Experimentally, C12H4Cl4S4 (P21/c) at ambient pressure has a volume of 14.94 Å³/atom (123 K, diffraction). When C12H4Cl4S4 (P21/c) (at 4 GPa) is calculated with r2SCAN+D3(BJ), the volume per atom is 12 Å3/atom.

Measurements on RhMn (Pm-3m) find a volume of 14.10 Å³/atom (diffraction). When B2 RhMn is calculated with PBEsol, the volume per atom is 13 Å3/atom.

We ran HSE06 on CuAuBi2Te6 (Cm) (ε_[001] = +2.4%, uniaxial) and found that its a-axis length is 19.71 Å, its unit cell dimension b is 4.494 Å, its cell parameter along the c axis is 7.621 Å, its density is 7.105 g/cm^3, its mean nearest-neighbor separation is 2.753 Å and its minimum first-shell distance around Cu is 2.611 Å.

We ran r2SCAN-L on Pb2CdSn3S6 (C2/m) (remark: doubtful: it includes the strain energy of another functional's geometry) and found that its heat of formation is -0.6 eV/atom.

We ran r2SCAN on CrNb4 (C2/m) and found that its average nearest-neighbor distance at the 14-coordinate Cr site is 2.952 Å.

We ran rVV10 on HfZrTaSe6 (Cm) (remark: without LO-TO splitting) and found that its highest-frequency Γ mode without LO–TO splitting is 238 1/cm.

We ran HSE06 on Sr2CuWO6 (C2/m) and found that its magnetic moment per atom is 0.1 μB/atom.

Experiment gives SnO2 (P42/mnm) a band gap of 3.6 eV (tetragonal). We ran B3LYP on rutile SnO2 (P42/mnm) and found that its calculated VBM–CBM gap is 2.9 eV.

When bcc Mo (ε_[001] = -1.2%, uniaxial) is calculated with spline MEAM (force field), the E_strain is 2.604 meV per atom and the uniaxial normal stress (compression negative) is -4.427 GPa.

When PbZn3Se3Te (Imm2) is calculated with HSE06, the calculated VBM–CBM gap is 1.1 eV.

When KLuO2 (R-3m) is calculated with HSE06, the calculated direct band gap is 5.561 eV.

We ran SCAN on RuCoSi4 (R-3m) and found that its DOS within ~0.4 eV of EF is 0.374 states/eV per atom.

When Ga3Sc5N7P (P3m1) is calculated with LDA (remark: doubtful: it includes the strain energy of another functional's geometry), the heat of formation is -1.2 eV/atom.

When Ta4ZnGaC2 (P-6m2) is calculated with r2SCAN, the volume per atom is 14 Å3/atom.

When LaLuCl2Br4 (C2) is calculated with SevenNet-l3i5+D3(BJ) (machine-learned potential), the volume per atom is 34 Å3/atom.

When In5Ga3Se8 (P3m1) (+1% uniaxial strain along [11-20]) is calculated with HSE06@PBE, the calculated VBM–CBM gap is 1.0 eV.

When BaPb2Te3 (P-3m1) (under biaxial strain of -0.5% in the (0001) plane) is calculated with HSE06, the lowest photon energy hν with α ≥ 10 μm⁻¹ is 2.417 eV, the R at 589 nm is 37.58 %, the refractive index n (λ = 589 nm) is 4.166, the optical constant k at λ = 589 nm is 0.080, the refractive index n (λ = 193 nm) is 0.922 and the optical constant k at λ = 193 nm is 1.375.

Experiment gives GeO2 (rutile-type, P42/mnm) a highest zone-centre phonon of 873 cm⁻¹ (300 K, micro-Raman spectroscopy). When β-cristobalite-type GeO2 (I-42d) is calculated with PBEsol (remark: without LO-TO splitting), the highest-frequency Γ mode without LO–TO splitting is 895 1/cm.

We ran HLE17 on Cs2CuBrCl6 (I4/mmm) and found that its average electron effective mass is 0.64 m₀.

We ran HSE06 on Ca4SbBr5 (C2/m) and found that its calculated VBM–CBM gap is 2.2 eV.

When SrAlBr6 (Fm-3m) is calculated with r2SCAN-L, the DOS within ~0.2 eV of EF is 1.185 states/eV per atom.

We ran mTASK on Ca2HgC3N6 (C2/m) and found that its average electron effective mass is 1.10 m₀.

We ran B3PW91 on TiSnS2Se2 (P-3m1) (remark: doubtful) and found that its calculated direct band gap is 1.180 eV.

We ran PET-OMat-S (machine-learned potential) on CdHgZn2S4 (C2) and found that its volume per atom is 23 Å3/atom.

We ran r2SCANh on ZnPbO3 (R32) (R32 order with 57% unlike pairs) and found that its calculated VBM–CBM gap is 1.1 eV.

We ran PBEsol on NbAu4 (R-3m) and found that its DOS within ~0.2 eV of EF is 0.489 states/eV per atom.

We ran PBEsol on K2NiF4-type Ca2SiO4 (I4/mmm) (at 8 GPa) and found that its calculated direct band gap is 5.056 eV.

When NiCo6Al (P4/mmm) is calculated with HSE06, the DOS within ~0.2 eV of EF is 0.278 states/eV per atom, the spin polarization near EF is -32.77 % and the largest local magnetic moment (spin contribution) is 2.103 Bohr magnetons.

We ran HSE06 on Ce2O2Cl5 (Cmmm) (under biaxial strain of -2.25% in the (010) plane) and found that its calculated VBM–CBM gap is 0.0 eV.

When PdCu2Zn2 (R-3m) is calculated with r2SCAN, the DOS within ~0.2 eV of EF is 0.232 states/eV per atom.

When ordered Mg0.5Hg0.5S (P3m1) is calculated with LDA, the B0 is 64 GPa.

We ran r2SCAN on LaNbO4 (I4_1/amd) and found that its G_VRH is 36.21 GPa, its aggregate Young's modulus Y (VRH) is 98.58 GPa, its second-order elastic constant C11 is 204.5 GPa, its second-order elastic constant C12 is 52.45 GPa and its second-order elastic constant C13 is 77.91 GPa.